Calculated properties

Calculations on double perovskite La2NiRuO6 with r²SCAN yield a volume of 12.3 Å³ per atom. Experiment gives it a volume of 12.28 Å³/atom (diffraction). Calculations on Y6Al2O (Fm-3m, No. 225) with r²SCAN yield a volume of 24.3 Å³ per atom. Calculations on Ba3Sb2P4 (P21) with r²SCAN yield a volume of 30.9 Å³ per atom. Calculations on scottyite (BaCu2Si2O7) with r²SCAN yield a volume of 13.0 Å³ per atom. Measurements on it find a volume of 13.04 Å³/atom (diffraction). Calculations on Ni2ScS4 (C2/m, No. 12) with r²SCAN yield a volume of 17.2 Å³ per atom. With r²SCAN, we obtain for Nb3Mo2C (P21/m) a volume of 15.3 Å³ per atom. Calculations on PtSc2ZrO6 (Cm, No. 8) with r²SCAN yield a volume of 12.0 Å³ per atom. With r²SCAN, we obtain for Nb2Te5 (P21/m, No. 11) a volume of 29.1 Å³ per atom. Calculations on Ca2Nb3W3O18 (P-3m1, No. 164) with r²SCAN yield a volume of 13.4 Å³ per atom. Calculations on Sc3Fe2Ge3 (Cmcm, No. 63) with r²SCAN yield a volume of 17.1 Å³ per atom. With r2SCAN+U, we obtain for CuRuO3 (R-3m) a volume of 12.1 Å³ per atom. With r2SCAN+rVV10, we obtain for HfTa2O7 (C2/c, No. 15) a volume of 11.5 Å³ per atom.